Computed values

At the LAK level, Cd4OS3 (space group Pmn21) (remark: doubtful: it includes the strain energy of another functional's geometry) shows an enthalpy of formation of -1.02 eV per atom.
At the DFT-LDA level, cubic perovskite AgNiF3 (space group Pm-3m) shows a net spin moment of 0.00 μ_B/atom.
According to MACE-MPA-0 (machine-learned potential), Al2Hf2LiNi3 (space group P3m1) has a volume per atom of 14.7 A^3/atom.
According to r2SCAN+D3(BJ), As2Se3 (space group C2/m) has a volume per atom of 24.0 A^3/atom. As measured, As2Se3 (C2/m) has a volume of 23.13 Å³/atom (diffraction).
According to r2SCAN+rVV10, Al2S3Te2 (space group C2/m) has a computed smallest direct gap of 1.105 eV.
At the r2SCAN meta-GGA level, As2BaO6 (space group C2/c) (remark: doubtful) shows a directionally averaged hole effective mass (harmonic mean) of 2.042 mₑ.
At the SCAN level, Ga3O (space group P6322) (remark: doubtful: it includes the strain energy of another functional's geometry) shows an enthalpy of formation of -0.26 eV per atom.
According to r2SCAN meta-GGA, TiW6Al (space group R-3m) has a density of electronic states g(E) within roughly 0.2 eV on either side of the Fermi level of 0.713 states/eV per atom, a G_Hill of 94.58 GPa, an isotropic Young's modulus in the Voigt–Reuss–Hill (VRH) scheme of 253.0 GPa, a c11 of 404.9 GPa, a c12 of 202.9 GPa and a c13 of 171.6 GPa.
According to DFT (PBEsol), Ir2NiPt (space group Pmm2) has a min. optical phonon freq. at Γ (imag. as negative) of 96.88 cm⁻¹.
According to r2SCAN meta-GGA, O6Ta2Zn (space group C2) ((001) in-plane biaxial strain of +2.4%, no out-of-plane cell relaxation) has a computed VBM–CBM gap of 4.15 eV. Measurements on unstrained O6Ta2Zn (Pbcn) find a band gap of 4.36 eV.
According to r2SCAN meta-GGA, MgSb2SrZn (space group Cmc21) has an enthalpy of formation of -0.71 eV per atom.
According to PET-MAD-S 1.6 (machine-learned potential), Ag3F6Rb (space group Cmmm) has a volume per atom of 16.9 A^3/atom.
At the HSEsol level, Ca3MgMo4O16 (space group C2) (shear strain of +4.5% between the [001] and [010] directions) shows a computed VBM–CBM gap of 4.22 eV.
At the DFT-LDA level, GeTiO3 (space group P4mm) (at 4 GPa) shows a computed VBM–CBM gap of 1.50 eV.
At the r2SCAN meta-GGA level, EuHCl (space group P4/nmm) (-0.5% uniaxial strain along [110]) shows a volume per atom of 18.6 A^3/atom.
At the DFT (PBEsol) level, RbF (space group R3m) shows a conduction-band effective mass of 0.47 mₑ.
According to PBE0, TeZn (space group Pnma) (under 1 GPa pressure) has a computed VBM–CBM gap of 2.60 eV. Measurements on TeZn (F-43m) at ambient pressure find a band gap of 2.3 eV (300 K).
At the DFT-LDA level, HfS6SnZr (space group P3m1) shows a conduction-band effective mass of 0.48 mₑ.
According to DFT (PBEsol), O8Si3Ti (space group P2/m) (biaxially strained by +1.5% in the (001) plane) has a volume per atom of 8.6 A^3/atom.
According to DFT (PBEsol), Co3FePt (space group P21/m) (biaxially strained by +0.75% in the (001) plane) has a volume per atom of 11.7 A^3/atom.
At the MACE-MPA-0 (machine-learned potential) level, Pd3PtY2 (space group R-3m) shows a volume per atom of 19.2 A^3/atom.
At the DFT (PBEsol) level, Ag2Ga2La (space group I4/mmm) shows a density of electronic states g(E) within roughly 0.2 eV on either side of the Fermi level of 0.558 states/eV per atom.
According to MACE-MPA-0 (machine-learned potential), Cu2SiSe2S (space group Cmc21) has a volume per atom of 20.1 A^3/atom.
According to DFT-LDA, Ca2IP (space group P3m1) has a conduction-band effective mass of 0.70 mₑ.